Calculated properties

Formula, Space group, Theory, Mean atomic volume [Å3/atom], measured
Hf2LiN3, "Immm, orthorhombic", r²SCAN, 11.3, -
Be3Br2I4, "Pna21, orthorhombic", HSE06+D3, 30.4, -
AsMoNbO10Zr, "P42, tetragonal", r2SCAN+rVV10, 13.2, -
β-Ta, "P42/mnm, tetragonal", r²SCAN, 18.4, Ta (P-421m): volume 18.41 Å³/atom (diffraction)
AsCuLuPZn, "P3m1, trigonal", r²SCAN, 18.0, -
P4Th3, "I-43d, cubic", HSE, 22.9, volume 22.72 Å³/atom (diffraction)
C6GeLa2Zn, "P-6m2, hexagonal", r²SCAN, 14.8, -
BPt2, "P63/mmc, hexagonal", GGA-PBEsol, 12.5, -